DFT results

Within PET-MAD-S 1.6 (machine-learned potential), Ba4S3O (C2/m) is found to have a lowest optical phonon at the zone centre (negative if imaginary) of -53.50 cm⁻¹. CdRb2F4 (I4/mmm) was studied in r2SCAN+D3(BJ)-ATM, where its lowest optical phonon at the zone centre (negative if imaginary) equals 59.96 cm⁻¹, its mean electronic relative permittivity equals 2.164, its long-wavelength refractive index (mean over directions) equals 1.471 and its birefringence (extraordinary less ordinary index) equals -0.002. Within r²SCAN, Ga2Ru (Fddd) ((100) plane strained biaxially by -2%) is found to have a lowest optical phonon at the zone centre (negative if imaginary) of 68.21 cm⁻¹, a mean lattice thermal conductivity at 300 K of 9.563 W/(m K) and a mean lattice thermal conductivity at 300 K with a single isotope of each element of 9.840 W/(m K). In the lab, unstrained Ga2Ru (Fddd) shows a thermal conductivity of 7 W/(m K) (polycrystal, 95% dense, 295 K, laser flash). MoGeO2 (C2/m) (-2% biaxial strain in the (010) plane) was studied in DFT-LDA, where its lowest optical phonon at the zone centre (negative if imaginary) equals 72.93 cm⁻¹. Al4N2PAs (Pm) was studied in GGA-PBEsol, where its lowest optical phonon at the zone centre (negative if imaginary) equals 82.02 cm⁻¹. Within PET-OMAD-S (machine-learned potential), Sc3SbTe2 (Immm) is found to have a lowest optical phonon at the zone centre (negative if imaginary) of 52.62 cm⁻¹. InHgBr (F-43m) was studied in r²SCAN, where its lowest optical phonon at the zone centre (negative if imaginary) equals 46.19 cm⁻¹. Zn3Mg2O5 (I4/mmm) was studied in GGA-PBEsol, where its lowest optical phonon at the zone centre (negative if imaginary) equals 102.6 cm⁻¹, its mean lattice thermal conductivity at 300 K equals 12.75 W/(m K), its lattice thermal conductivity across the c axis at 300 K equals 13.65 W/(m K) and its mean lattice thermal conductivity at 300 K with a single isotope of each element equals 12.94 W/(m K). Sn3S2Se4 (P-3m1) ((0001) plane strained biaxially by +4.5%) was studied in rVV10 (remark: doubtful: it relaxed to a cell whose proportions differ from the given one's by over 8%), where its lowest optical phonon at the zone centre (negative if imaginary) equals 22.80 cm⁻¹. Ni2LaSi (Pmmn) was studied in r²SCAN, where its lowest optical phonon at the zone centre (negative if imaginary) equals 64.09 cm⁻¹. Within r²SCAN, Zn2PBr (I-42d) is found to have a lowest optical phonon at the zone centre (negative if imaginary) of 43.17 cm⁻¹, a mean electronic relative permittivity of 5.821, a long-wavelength refractive index (mean over directions) of 2.413 and a birefringence (extraordinary less ordinary index) of 0.043. Li3NbO4 (trilithium niobate) (I4/mmm) ((110) plane strained biaxially by +1.5%) was studied in r2SCAN+D3(BJ)-ATM, where its lowest optical phonon at the zone centre (negative if imaginary) equals -159.6 cm⁻¹, its mean electronic relative permittivity equals 4.502 and its long-wavelength refractive index (mean over directions) equals 2.122.